DFT results

In the lab, unstrained NbPd3 (I4/mmm) shows a = 3.895, c = 7.913 Å (diffraction). With r²SCAN, we obtain for D022 NbPd3 (+1.2% biaxial strain in the (001) plane) a lattice constant a of 3.952 Å, a lattice constant c of 7.924 Å, a density of 11.06 g/cm³, a mean distance to the nearest neighbour of 2.794 Å, a shortest distance from Nb to its first shell of neighbours of 2.794 Å and a longest distance from Nb to its first shell of neighbours of 2.798 Å.
With PET-MAD-S 1.6 (machine-learned potential), we obtain for AuAlS2 (space group R3m) a volume of 18.2 Å³/atom.
Calculations on ScGa3Al2N6 (space group C222) with GGA-PBEsol yield a shear modulus (Hill average) of 84.16 GPa, a Young's modulus (Hill average) of 218.9 GPa, a Poisson's ratio (Hill average) of 0.300, a longitudinal speed of sound in a polycrystal of 7.913 km/s and a transverse speed of sound in a polycrystal of 4.227 km/s.
Calculations on AsOI (space group P-1) with rVV10 yield a computed band gap of 1.47 eV.
With RS-DDH, we obtain for Rb2LiAuH6 (space group I4/mmm) (-1% uniaxial strain along [100]) a computed band gap of 4.41 eV.
Calculations on BaCo2Ge (space group P6_3/mmc) (at 3 GPa) with LDA (remark: doubtful) yield a volume of 18.6 Å³/atom.
With HSE, we obtain for Cu2ZnGeTe4 (space group C2) a computed band gap of 0.57 eV.
Calculations on ScV2Si4 (space group I4/mmm) (at 8 GPa) with GGA-PBEsol yield a computed band gap of 0.00 eV.
With LDA, we obtain for Hf4IrRh3As4 (space group P-43m) an electron effective mass of 0.13 m_e.
Calculations on Co2TaSi2 (space group I4/mmm) with TPSS yield a computed band gap of 0.00 eV.
As measured, unstrained ZnS (4-layer polytype, P63mc) has a volume of 19.81 Å³/atom (diffraction). Calculations on 6H-zinc monosulfide (space group P6_3mc) (-1% biaxial strain in the (10-10) plane) with HSE yield a volume of 19.7 Å³/atom.
With r²SCAN, we obtain for Au3InSb2 (space group Cmcm) (-1% uniaxial strain along [100]) a longest distance from In to its first shell of neighbours of 2.886 Å and a mean transverse strain of 0.385 %.
With OFR2, we obtain for ZrMg2Ga (space group I4/mmm) (on the lattice of ZrIn2Ga) a density of states within about 0.2 eV of the Fermi level of 1.055 states/eV per atom and a mean Fermi velocity of 3.032 10⁵ m/s.
In experiments on La (dhcp, P63/mmc), the shear modulus is 14.9 GPa. In experiments on La (hexagonal, P63/mmc), the Young's modulus is 38.4 GPa (298 K). Calculations on hcp lanthanum metal (space group P6_3/mmc) with r²SCAN yield a density of states within about 0.2 eV of the Fermi level of 1.911 states/eV per atom, a mean Fermi velocity of 3.550 10⁵ m/s, a shear modulus (Hill average) of 10.53 GPa, a Young's modulus (Hill average) of 27.64 GPa, an elastic constant C11 of 40.62 GPa and an elastic constant C12 of 14.47 GPa.
With optB88-vdW, we obtain for Rb2SnSeTe (space group P2_1/m) (remark: doubtful: it includes the strain energy of another functional's geometry) a formation energy of -0.91 eV/atom.
Calculations on TaNi7 (space group I4/mmm) (on the lattice of TaPd7) with GGA-PBEsol yield a density of states within about 0.2 eV of the Fermi level of 1.468 states/eV per atom, a spin polarisation near the Fermi level of -44.91 % and a largest spin moment on one atom of 0.536 μB.
With HSE, we obtain for LuFeSi (space group P4/nmm) a formation energy of -0.28 eV/atom.
Calculations on Cd7ZnSeTe7 (space group R3m) with r²SCAN yield a volume of 33.6 Å³/atom.
Calculations on Ge2As2Te5 (space group P-3m1) (+1.5% uniaxial strain along [0001], other dimensions held) with HSE yield a computed band gap of 0.61 eV.
With r²SCAN, we obtain for WIrCo2 (space group Cmcm) (-1.6% biaxial strain in the (010) plane) a magnetic moment of 0.34 μB/atom.
Calculations on Ga2TeS (space group P4/mmm) with AM05 (remark: doubtful) yield a mean Fermi velocity of 8.992 10⁵ m/s.
With HSE06+D3(BJ), we obtain for C16H22O8 (space group P-1) (at 3 GPa) a lowest optical phonon at the zone centre (negative if imaginary) of 69.38 cm⁻¹.
Calculations on tantalum(IV) oxide (space group Fmm2) with LDA yield a density of states within about 0.2 eV of the Fermi level of 0.575 states/eV per atom and a mean Fermi velocity of 2.390 10⁵ m/s.
Calculations on Ag12In3Sn (space group P4/mmm) with GGA-PBEsol yield a density of states within about 0.4 eV of the Fermi level of 0.298 states/eV per atom.
With r²SCAN, we obtain for BeZnGe2N4 (space group Aem2) (remark: doubtful) a hole mass (harmonic mean over directions) of 1.013 m_e.
With rVV10, we obtain for oxygen (space group P4_2/mnm) a hole mass (harmonic mean over directions) of 6.490 m_e and a largest spin moment on one atom of 0.644 μB.
Calculations on SbAs3Te6 (space group P2_1/m) (+3.6% biaxial strain in the (001) plane, other dimensions held) with revTPSS yield a computed smallest direct gap of 0.511 eV.
Measurements on unstrained Cu2O (cuprite, Pn-3m) find a band gap of 2.17 eV. Calculations on cuprite (red copper oxide) (+4.5% shear strain between [110] and [001]) with BEEF-vdW yield a computed smallest direct gap of 0.456 eV.
With r²SCAN, we obtain for Sr6FeCoC8 (space group P-1) (on the lattice of Ba6FeCoC8) a magnetic moment of 0.06 μB/atom.
Calculations on W3S2Se2Te2 (space group P3m1) (at 0.5 GPa) with rev-vdW-DF2 yield an electron effective mass of 0.59 m_e.
Calculations on Au4CuSn4 (space group I-42m) with MACE-MPA-0 (machine-learned potential) yield a bulk modulus of 64 GPa.
With LDA (VWN), we obtain for Pt5Ga3 (space group Pbam) a density of states within about 0.4 eV of the Fermi level of 0.303 states/eV per atom.